First-principles data

Crystal; Space group; Case; Method; Remark; Computed band gap [eV]; experiment
In₂Se₄Zn; C2; -; PBE+D3; -; 1.11; In2Se4Zn (I-4): band gap = 1.82 eV
SrAg2Si2; I4/mmm; +2% biaxial strain in the (001) plane, other dimensions held; PBEsol; -; 0.00; -
ordered Ge₀.₁₂₅Si₀.₈₇₅; Amm2; under 3 GPa pressure; HSE06@PBE; -; 1.00; -
Ga₄N₃Sb; P3m1; under 1 GPa pressure; r²SCAN+rVV10; -; 0.00; -
Ge2Sb2S2Te3; Cm; at 4 GPa; PBE0@PBE; doubtful: the step to a band edge, which was taken from another method's bands, may not hold here; 0.93; -
O₈STe₃Y₈; P4/mmm; -; r2SCAN; -; 1.45; -
TaRe2S5Se; -; sheet, +1.2% uniaxial strain in its plane, at right angles to a shortest lattice vector; r2SCAN; -; 0.00; -
AlAsB₃P₃; P3m1; -; rSCAN; -; 0.28; -
ZrIr4Zn; F-43m; -; LDA; -; 0.00; -
SnGe2SiO8; P3; at 5 GPa; HSE06@PBE; -; 4.95; -
HfSSe; P3m1; +1.5% biaxial strain in the (0001) plane, other dimensions held; LDA; -; 0.54; -
zinc-blende SZn; F4̄3m; -; GW (G0W0@PBE); -; 3.25; band gap = 3.66 eV (zincblende, 300 K, direct)